Computed values

Ba3SrZr2O8 (Amm2) by PBE -> volume 17.2 Å³/atom
N2 Si1 Zn1 (P3m1), +3% biaxial strain in the (11-20) plane, other dimensions held by PBE -> energy relative to the unstrained cell 21.98 meV/atom, mean in-plane stress, positive in tension 10.13 GPa
Ge1 S1 Se1, 2D sheet, -1.5% biaxial strain in its plane by PBEsol (remark: doubtful: the k-mesh, or the interpolation on it, may be too coarse) -> lowest optical phonon at the zone centre (negative if imaginary) 113.6 cm⁻¹
Mg3 N2 O8 (P2₁/c), +2% uniaxial strain along [001], other dimensions held by PBE -> mean electron mass 0.50 m_e
Cr2OSCl2 (Pmm2), on the lattice of Cr2OSBr2 by SCAN -> largest spin moment on one atom 3.025 μB
Co1 Ge2 Ni1 (Pmn2₁) by r2SCAN+rVV10 -> density of states within about 0.2 eV of the Fermi level 0.321 states/eV per atom
Cl8 In1 Ta1 (P2) by PBE+D3(BJ) -> lowest optical phonon at the zone centre (negative if imaginary) 43.68 cm⁻¹
As1 Sb1 Se1 Te2, 2D sheet by HSE03 -> computed smallest direct gap 1.047 eV
ReRu4Ir3 (P3m1), -3% biaxial strain in the (11-20) plane, other dimensions held by PBEsol -> mean distance to the nearest neighbour 2.574 Å, shortest distance from Ru to its first shell of neighbours 2.526 Å, longest distance from Ru to its first shell of neighbours 2.712 Å
Ge2 Si1 Sn1 (P4̄m2), -3% uniaxial strain along [100], other dimensions held by LDA -> mean distance to the nearest neighbour 2.433 Å, shortest distance from Ge to its first shell of neighbours 2.384 Å, longest distance from Ge to its first shell of neighbours 2.566 Å
Pt1 Ru1 (P4/mmm), on the lattice of FeRu by PBE (remark: without LO-TO splitting) -> top optical phonon 326 cm-1
Hf1 O8 Zr3 (C2/c) by PBE -> volume 11.5 Å³/atom
Li2Mn3GaO8 (R-3m), at 4 GPa by r2SCAN -> net moment 0.57 μB/atom
NbTa5IrPt (Pmm2) by vdW-DF-cx -> volume 16.9 Å³/atom
O6 Pb2 Ru1 Ti1 (P4/mmm) by PBEsol -> volume 12.0 Å³/atom
Si2GeSn (P3m1), -1.5% uniaxial strain along [11-20] by PET-OMat-S (machine-learned potential) -> volume 24.6 Å³/atom
Pt1 Se4 V1 (C2/m), +2.4% biaxial strain in the (100) plane by PBE+D3(BJ) -> lattice constant a 12.23 Å, lattice constant b 3.641 Å, lattice constant c 6.448 Å, density 7.611 g/cm³, mean distance to the nearest neighbour 2.525 Å, shortest distance from Pt to its first shell of neighbours 2.528 Å
Mo1 Se4 Zr1 (P6̄m2) by GFN1-xTB (tight binding) (remark: doubtful: it relaxed to a cell whose proportions differ from the given one's by over 8%) -> computed band gap 0.06 eV
Hf3 Mo1 N4 (Cmmm) by PET-MAD-S 1.6 (machine-learned potential) -> energy of formation -1.53 eV/atom
Bi1 Sb1 Se1 Te2, 2D sheet, +4.5% uniaxial strain in its plane, at right angles to a shortest lattice vector, other dimensions held by PBEsol -> electron affinity 4.88 eV
Mo1 S1 Se1, 2D sheet, +2% biaxial strain in its plane by GFN1-xTB (tight binding) (remark: without LO-TO splitting) -> top optical phonon 367 cm-1
NaCl-type SnSb by PET-OMAD-S (machine-learned potential) -> volume 28.1 Å³/atom; vs expt.: volume = 28.79 Å³/atom (diffraction)
Al2 N5 Sc3 (Immm), +0.5% biaxial strain in the (001) plane by PET-OMat-S (machine-learned potential) -> volume 10.5 Å³/atom
Mo1 Nb1 Se6 V2 (R3) by PW91 (remark: doubtful) -> density of states within about 0.2 eV of the Fermi level 0.692 states/eV per atom, spin polarisation near the Fermi level 16.46 %, largest spin moment on one atom 1.493 μB